{"formula": "intermetallic TaVMn", "sg": "Imma", "xc": "r2SCAN", "volume per atom [A^3/atom]": 13.9}
{"formula": "scandium arsenate", "sg": "Pbcn", "xc": "r2SCAN", "total (electronic + ionic) dielectric constant": 17.7}
{"formula": "Ti5NbC2N4", "sg": "Amm2", "xc": "MACE-MPA-0 (machine-learned potential)", "remark": "without LO-TO splitting", "highest Γ-point phonon frequency [cm^-1]": 669}
{"formula": "intermetallic Mg2LaZn2", "sg": "I4/mmm", "case": "-1% (110) biaxial strain", "xc": "HSE06", "volume per atom [A^3/atom]": 23.1}
{"formula": "YZrB4", "sg": "Immm", "xc": "HISS", "D(E) averaged from about 0.2 eV below to about 0.2 eV above EF [states/eV per atom]": 0.157}
{"formula": "YAuOS", "sg": "Cmme", "xc": "LDA", "remark": "doubtful: the gap is so narrow that the bands may be inverted", "directionally averaged hole effective mass (harmonic mean) [mₑ]": 0.259}
{"formula": "intermetallic Au6LiAg", "sg": "Cmmm", "xc": "r2SCAN+SOC", "D(E) averaged from about 0.4 eV below to about 0.4 eV above EF [states/eV per atom]": 0.264}
{"formula": "SrSn2TeS2", "sg": "C2", "xc": "PBEsol", "remark": "doubtful: the cell and its end members may not have kept one structure", "ΔE_mix vs. Immm SrSn2Te3 and Immm SrSn2S3 [meV per atom]": 36.10}
{"formula": "SrIn2P2", "sg": "R-3m", "xc": "revTPSS", "calculated direct band gap [eV]": 0.308}
{"formula": "intermetallic Ta2Co", "sg": "I4/mcm", "xc": "PET-OMAD-S (machine-learned potential)", "lowest optical phonon frequency at Γ (imaginary shown as negative) [cm^-1]": 95.41}
{"formula": "intermetallic LaGa6Pd", "sg": "P4/mmm", "xc": "r2SCAN", "crystal density [g/cm³]": 7.269, "nearest-neighbor distance averaged over all atoms [Å]": 2.628, "lattice constant a [Å]": 4.388, "⟨d⟩ from the Pd site to its 8 NNs [Å]": 2.570, "experiment": "a = 4.376, c = 7.923 Å (single crystal, single-crystal X-ray diffraction)"}
{"formula": "CrB-type niobium monoboride", "xc": "r2SCAN", "intrinsic resistivity at 300 K [micro-ohm cm]": 9.7, "experiment": "resistivity 64.5 μΩ cm (CrB type, 298 K)"}
{"formula": "intermetallic WMo2", "sg": "P-1", "case": "+3% (010) biaxial strain", "xc": "r2SCAN", "lattice constant a [Å]": 2.823, "cell parameter along the b axis [Å]": 5.133, "unit-cell edge length c [Å]": 7.076, "crystal density [g/cm³]": 12.77, "nearest-neighbor distance averaged over all atoms [Å]": 2.683, "shortest Mo nearest-neighbour distance [Å]": 2.681}
{"formula": "Ag3InSb2", "sg": "I4/mmm", "xc": "r2SCAN", "lowest optical phonon frequency at Γ (imaginary shown as negative) [cm^-1]": -33.77}
{"formula": "intermetallic TaAlRu3", "sg": "Cmcm", "xc": "MS-PBEl", "D(E) averaged from about 0.2 eV below to about 0.2 eV above EF [states/eV per atom]": 0.530}
{"formula": "Mg7S3Te4", "sg": "Imm2", "xc": "PBEsol", "Debye temperature ΘD from the average sound velocity [K]": 226.1, "directionally averaged hole effective mass (harmonic mean) [mₑ]": 0.461}
{"formula": "Ba4H4IBr3", "sg": "I4mm", "xc": "PET-MAD-S 1.6 (machine-learned potential)", "formation energy [eV per atom]": -1.68}
{"formula": "intermetallic BaLa2Cu", "sg": "P4mm", "xc": "HSE06", "Debye temperature ΘD from the average sound velocity [K]": 145.8}
{"formula": "L12 NiAu3", "xc": "r2SCAN", "remark": "without LO-TO splitting", "highest Γ-point phonon frequency [cm^-1]": 167}
{"formula": "Y6InBiCO", "sg": "F-43m", "xc": "r2SCAN", "formation energy [eV per atom]": -1.17}
{"formula": "Ba2GaSbO6", "sg": "Fm-3m", "xc": "WC", "remark": "without LO-TO splitting", "highest Γ-point phonon frequency [cm^-1]": 695}
{"formula": "WCo2Al3", "sg": "P4/mmm", "xc": "MS-PBEl", "formation energy [eV per atom]": -0.37}
{"formula": "4H-germanium", "case": "uniaxial [11-20] strain of -2.4%", "xc": "PBEsol", "volume per atom [A^3/atom]": 22.7, "experiment": "unstrained Ge (Fd-3m): volume 22.64 Å³/atom (298 K, diffraction)"}
{"formula": "indium aluminum nitride (InAl2N3)", "sg": "Imm2", "case": "+3.6% (001) biaxial strain", "xc": "PET-MAD-S 1.6 (machine-learned potential)", "elastic strain energy [meV per atom]": 21.95, "average in-plane normal stress (+ tensile, − compressive) [GPa]": 7.856}